DFT results

Task: estimate the hybrid DFT (HSE06) result for Li2LuYO4 (P21).
Answer: formation energy from the elements -2.99 eV per atom

Q: What does DFT (r2SCAN) give for CsKPtAs2 (Cmcm)?
A: The ρ is 5.62 g/cm³, the E_hull (compound itself excluded from the hull) is -19 meV per atom and the cohesive energy of the solid is 3.25 eV per atom.

Task: estimate the r2SCAN+U+rVV10 result for manganese(I) bromide (R-3m).
Answer: ρ 4.51 g/cm³ and E_hull (compound itself excluded from the hull) 224 meV per atom

Task: estimate the r2SCAN+rVV10 result for lithium tetrahydroxyborate (C2).
Answer: formation energy from the elements -1.64 eV per atom
In the lab, LiH4BO4 (Pbca) shows a formation enthalpy of -1627.5 kJ/mol.

Task: estimate the DFT (r2SCAN) result for LiBC2 (C2/m).
Answer: volume per atom 8.3 Å3/atom

Task: estimate the DFT (r2SCAN) result for orthorhombic lanthanum orthotantalate.
Answer: modulus of rigidity (G) 72 GPa and Young's modulus 184 GPa

Task: estimate the DFT (r2SCAN) result for Sc2TiFeIr4B2 (P4/mbm) (remark: the magnetic order is undecided).
Answer: total magnetic moment per atom 0.00 μ_B/atom

Q: What does DFT-PBE give for Li2Fe5F12 (C2/m)?
A: The theoretical bandgap is 0.15 eV.

Q: What does DFT (r2SCAN) give for NaNbO3 (R3c)?
A: The theoretical bandgap is 3.33 eV.
Experimentally, NaNbO3 (Pbcm) has a band gap of 3.78 eV (295 K, spectroscopic ellipsometry).

Task: estimate the DFT (r2SCAN) result for Mn4WN5 (P21).
Answer: formation energy from the elements -0.56 eV per atom

Q: What does r2SCANh give for cobaltic fluoride (C2/c)?
A: The theoretical smallest direct gap is 2.95 eV and the ρ is 4.03 g/cm³.
When CoF3 (phase not stated) is measured, the density is 3.88 g/cm³ (hexagonal crystals).

Task: estimate the DFT-PBE result for Hf2Ni7 (C2/m).
Answer: B0 188 GPa